First-principles data

Pt, -0.5% (001) biaxial strain by PET-OMAD-S (machine-learned potential) => atomic volume 15.0 Å³/atom [experiment: unstrained Pt (Fm-3m): volume = 15.09 Å³/atom (diffraction)]
Cl3 Ga2 P3 Sb2 in Pmm2, no. 25 by PBEsol => density of electronic states g(E) within roughly 0.2 eV on either side of the Fermi level 0.302 states/eV per atom
Bi2 S3 in R-3m, no. 166, -0.75% (0001) biaxial strain by PET-MAD-S 1.6+D3(BJ) (machine-learned potential) => elastic strain energy 0.865 meV per atom, mean in-plane stress (negative in compression) -0.705 GPa
PbSrTi2O6 in Amm2 by MACE-MPA-0 (machine-learned potential) => frequency of the lowest Γ-point optical mode (negative values denote imaginary frequencies) 68.10 1/cm
cubic WO3 by PBE => shear modulus (VRH average) 127.6 GPa, Hill-averaged Young's modulus 323.9 GPa, elastic modulus C11 614.0 GPa, elastic modulus C12 43.74 GPa, elastic modulus C44 69.43 GPa
L11 PtCu in R-3m, no. 166 by PBEsol => average Fermi velocity 7.219 10⁵ m/s
F1 N1 Sn2 in Pmn2_1, no. 31, uniaxially strained by -3% along [100], zero transverse strain by rev-vdW-DF2 (remark: doubtful: the gap is so narrow that the bands may be inverted) => mh* (harmonic average over directions) 0.418 m_e
Co3 Pd1 in R-3m, no. 166, -0.75% (0001) biaxial strain by PBE => total magnetic moment per atom 1.34 μ_B/atom
Te1 Zn1 in Cmcm, no. 63 by MACE-MPA-0 (machine-learned potential) => ΔEf -0.19 eV per atom [experiment: Te1 Zn1 (F-43m): formation enthalpy = -28.1 kcal/mol (298 K)]
Au6 Lu1 Y1 in R-3m, no. 166 by MACE-MPA-0 (machine-learned potential) => atomic volume 20.2 Å³/atom
B2 CoAl by LDA => isotropic Poisson ratio (VRH) 0.252, polycrystalline longitudinal sound velocity 7.597 km s⁻¹, vt (polycrystal) 4.375 km s⁻¹, θD from elastic constants 652.7 K [experiment: Debye temperature = 630 K (calorimetric, adiabatic low-temperature calorimetry)]
S1 Se1 W1 in P-6m2, no. 187, -3% (0001) biaxial strain by PBE+D3(BJ) (remark: without LO-TO splitting) => top zone-centre optical mode 438 1/cm [experiment: S1 Se1 W1 (Janus 2H-type monolayer, P3m1): highest zone-centre phonon = 420 cm⁻¹ (monolayer, 298 K, Raman)]
Al2 N6 Sc3 Y1 in P-3m1, no. 164 by r2SCAN => atomic volume 10.9 Å³/atom
O3 Sc1 Y1 in P3m1, no. 156, at a pressure of 4.5 GPa by B3LYP => computed bandgap energy 5.70 eV [experiment: O3 Sc1 Y1 (phase not stated): band gap = 5.8 eV (film, co-sputtered on Ge)]
As2 Mg1 Sn1 in R3m, no. 160, uniaxially strained by -1.5% along [0001] by PBE => elastic strain energy 1.246 meV per atom, uniaxial normal stress (compression negative) -0.930 GPa
Sc2InGa2N5 in R-3m by PBE => ΔEf -0.68 eV per atom
Al2 Bi1 O6 Ti1 in R3, no. 146 by PBE (remark: doubtful: it includes the strain energy of another functional's geometry) => ΔEf -2.35 eV per atom
CuInO2 in P3m1, +3% uniaxial strain along [0001] by PBE+D3(BJ) => atomic volume 14.4 Å³/atom [experiment: unstrained CuInO2 (R-3m): volume = 13.60 Å³/atom (diffraction)]
Ir1 O8 Ru1 Ti2 in Cmm2, no. 35, uniaxially strained by -1% along [010] by SevenNet-0 (machine-learned potential) => elastic strain energy 0.924 meV per atom, uniaxial normal stress (compression negative) -2.695 GPa
Zr3TiO8 in I-42m, -0.75% biaxial strain in the (001) plane by rigid-ion Morse (force field) => atomic volume 11.1 Å³/atom
TaAsBr in P-3m1 by PBE+D3(BJ) => ΔEf -0.44 eV per atom
Al1 As6 Ga3 In2 in P1, no. 1 by PBEsol (remark: doubtful: it relaxed to a cell whose proportions differ from the given one's by over 8%) => atomic volume 24.4 Å³/atom
Ga3TeSeS, sheet, +1.5% biaxial strain in its plane by PBE0@PBE => ionization potential 6.40 eV
Cs2MnS2 in Ibam, +0.75% uniaxial strain along [001] by PBEsol => lattice parameter a 7.201 Å, lattice parameter b 13.72 Å, length of lattice vector c 6.438 Å, ρ_calc 4.019 g/cm3, mean NN distance 2.851 Å, minimum first-shell coordination distance d_min of Cs 3.505 Å [experiment: Cs2MnS2 (Ibam): a = 7.589, b = 13.781, c = 6.414 Å (diffraction, on the paper's own axes)]
Hf4 N5 Ta1 in I4/mmm, no. 139 by LAK (remark: doubtful) => density of electronic states g(E) within roughly 0.2 eV on either side of the Fermi level 0.312 states/eV per atom
benitoite (BaTiSi3O9), (10-10) biaxial strain, ε∥ = +1%, ε⊥ = 0 by r2SCAN => mean NN distance 1.730 Å, minimum first-shell coordination distance d_min of Ba 2.797 Å, distance from barium to the furthest atom in its first coordination sphere 2.813 Å
S1 Se1 Sn2, two-dimensional (2D) nanosheet, +3.2% in-plane uniaxial strain perpendicular to the shortest lattice vector, other dimensions fixed by HSE06@PBE => computed minimum vertical band gap 1.658 eV
Ge1 Mo1 Si7 W3 in Cm, no. 8, +2.4% (001) biaxial strain by PBEsol => atomic volume 14.1 Å³/atom
Ag5NS4Cl2 in Amm2 by PBEsol => vt (polycrystal) 1.595 km s⁻¹, θD from elastic constants 201.4 K
O3 Sr1 Ti1 in Amm2, no. 38 by r2SCAN => atomic volume 12.0 Å³/atom [experiment: O3 Sr1 Ti1 (Pm-3m): volume = 11.91 Å³/atom (diffraction)]
Ge5 N8 Si1 in Pm, no. 6, (001) biaxial strain, ε∥ = +1.5%, ε⊥ = 0 by r2SCAN => elastic strain energy 7.524 meV per atom, mean in-plane stress (negative in compression) 6.913 GPa
F3 In1 in Pm-3m, no. 221 by TASK (remark: doubtful) => mh* (harmonic average over directions) 0.731 m_e